First-principles data

According to vdW-DF, a (010)-oriented Sc$_{3}$InAlN$_{5}$ surface in Imm2 (4.5 Å film) has a valence band maximum below the vacuum level of 3.90 eV.

According to HSE06@PBE, a sheet of 2H-WTe2 in P63/mmc (1 layer) has a valence band maximum below the vacuum level of 4.72 eV.

At the HSE06@PBE level, a 2D sheet of SnPtSe$_{4}$ shows a valence band maximum below the vacuum level of 5.88 eV.

According to LDA, a (001)-oriented anatase-type zirconia surface in I4$_{1}$/amd (5.4 Å film) has a valence band maximum below the vacuum level of 6.22 eV.

According to PBE+D3(BJ), a 2D sheet of In$_{3}$GaSe$_{3}$S in Pm (1 layer) has a valence band maximum below the vacuum level of 6.04 eV.

At the WC level, the (100) face of CrTaO$_{4}$ (chromium tantalate) in Pmn2$_{1}$ (9.1 Å film) shows a valence band maximum below the vacuum level of 4.91 eV.

According to GGA-PBE, the (111) surface of fluorite CdF2 in Fm-3m (12.7 Å film) has a valence band maximum below the vacuum level of 8.27 eV. Measurements on CdF2 (Fm-3m) find an ionisation energy of 11.7 eV (photoemission threshold, UPS).

According to GGA-PBE, a 2D sheet of Bi$_{3}$Sb$_{3}$Se$_{3}$Te$_{2}$S$_{4}$ has a valence band maximum below the vacuum level of 5.53 eV.

According to MS2, a (001)-oriented monoclinic hafnium oxide surface in P2$_{1}$/c (7.8 Å film) (remark: doubtful: the cells may differ in a second way, such as a distortion that only some of them made, so their differences needn't come from the stated change) has a valence band maximum below the vacuum level of 7.34 eV.

According to MS2, the (001) face of BiPO$_{4}$ (bismuth phosphate) in Cmcm (10.8 Å film) has a valence band maximum below the vacuum level of 7.35 eV.

According to GGA-PBEsol, a (100)-oriented Ga$_{2}$NP surface in Pmn2$_{1}$ (3.5 Å film) has a valence band maximum below the vacuum level of 5.66 eV.

According to HSE, a 2D sheet of BiSb$_{3}$Se$_{6}$ has a valence band maximum below the vacuum level of 5.92 eV.

At the GGA-PBEsol level, a 2D sheet of alpha-germanium selenide in Pnma (4 layers) shows a valence band maximum below the vacuum level of 4.58 eV. As measured, GeSe (orthorhombic (GeS-type, Pnma)) has an ionisation energy of 5.47 eV (photoemission).

According to r²SCAN, the (010) face of Cd$_{2}$SiO$_{4}$ (cadmium orthosilicate) in Pbam (14.6 Å film) has a valence band maximum below the vacuum level of 5.30 eV.

At the PBE+D3(BJ) level, a 2D sheet of SnGeS$_{2}$Se$_{2}$ in Pm (2 layers) (remark: doubtful) shows a valence band maximum below the vacuum level of 5.63 eV.

According to WC, a 2D sheet of Mo$_{3}$Te$_{2}$Se$_{4}$ has a valence band maximum below the vacuum level of 5.14 eV.

According to PBE0@PBE, a slab model of the (11$\bar{2}$0) surface of CsKBr$_{2}$ (about 7 Å thick, with Tl for the outermost Cs) has a valence band maximum below the vacuum level of 6.78 eV.

According to GGA-PBEsol, a (0001)-oriented InGaO$_{3}$ surface in R$\bar{3}$ (9.4 Å film) has a valence band maximum below the vacuum level of 6.42 eV.

At the HSE level, a sheet of Sn2Ge2S5Se3 (remark: doubtful) shows a valence band maximum below the vacuum level of 6.37 eV.

According to vdW-DF-cx, a 2D sheet of WS$_{2}$ (tungsten disulfide) has a valence band maximum below the vacuum level of 5.79 eV.

At the r²SCAN+D3(BJ) level, a 2D sheet of LiBiCl$_{4}$ in C2/m (1 layer) shows a valence band maximum below the vacuum level of 7.76 eV.

According to r²SCAN, a (10$\bar{1}$0)-oriented wurtzite cadmium telluride surface in P6$_{3}$mc (12.1 Å film) has a valence band maximum below the vacuum level of 5.54 eV. Measurements on CdTe (phase not stated) find an ionisation energy of 5.78 eV (p-type, quoted as hole affinity).

At the GGA-PBE level, the (0001) surface of ilmenite-type ZnSnO3 in R-3 (4.8 Å film) shows a valence band maximum below the vacuum level of 6.74 eV.

At the LDA level, a (010)-oriented Zn$_{3}$S$_{2}$Se surface in Cc (11.4 Å film) shows a valence band maximum below the vacuum level of 6.04 eV.